Simulation summary

## trigonal Ag6AlIn5O12 (space group No. 162)
HSEsol results
computed band gap: 1.77 eV

## B20 manganese monogermanide(001) surface, d_slab = 6.9 Å
RPBE results
computed band gap: 0.00 eV
lab value: bulk MnGe (P213): band gap 0 eV (a metal, no gap)

## CuO (space group P42/mmc), (101) surface, 5.0 Å film
BLYP+U results
computed band gap: 0.00 eV

## zincblende zinc(II) sulfide
HSE06@PBE results
computed band gap: 3.40 eV
lab value: band gap 3.6 eV (sphalerite, at Γ)

## monoclinic hafnium dioxide(001) surface, d_slab = 7.8 Å
PBE results
computed band gap: 4.12 eV
lab value: bulk HfO2 (P21/c): band gap 5.9 eV

## rhombohedral Mg2CdZn2S5(11-20) surface (space group No. 160), d_slab = 5.9 Å
PBE results
computed band gap: 2.61 eV

## rhombohedral ordered InP0.5Sb0.5(11-20) surface (space group No. 160), d_slab = 4.4 Å
PBE results
computed band gap: 1.61 eV

## monoclinic ordered Sn0.375Si0.625 (space group No. 6)
LDA results
computed band gap: 0.19 eV

## rhombohedral CdZnAl3GaO8 (space group No. 160)
LDA results
computed band gap: 3.04 eV

## t-zirconium oxide
PBE0@PBE results
computed band gap: 6.82 eV
lab value: band gap 5.8 eV (tetragonal)

## hexagonal boron monophosphide (BP) (space group No. 187)
HSE06@PBE results
computed band gap: 1.07 eV
lab value: BP (F-43m): band gap 2.0 eV (298 K)

## rhombohedral Sb2Se2Te (space group No. 160), isolated sheet, 2-layer stack
r2SCAN+D3(BJ) results
computed band gap: 0.49 eV